First-principles data

MoPt2-type VNi2 by PBEsol => V/N 11.0 A^3/atom [observed: volume = 11.57 Å³/atom (diffraction)]
Na3BaSr2P3 (space group Amm2) by PBE+D3 => hole conductivity effective mass (directional harmonic mean) 0.294 m0, enthalpy of mixing ΔH_mix from the P-62m end members NaSrP and NaBaP 2.327 meV atom⁻¹
α-SnS (space group Pnma), (010)-oriented surface, 6.0 Å thick film by PBE => surface energy per unit area 0.39 J/m²
orthorhombic Ge2 Si2 Ti1 Zr1 (space group F222), (110)-oriented surface, 4.4 Å thick film by r2SCAN => workfunction 4.33 eV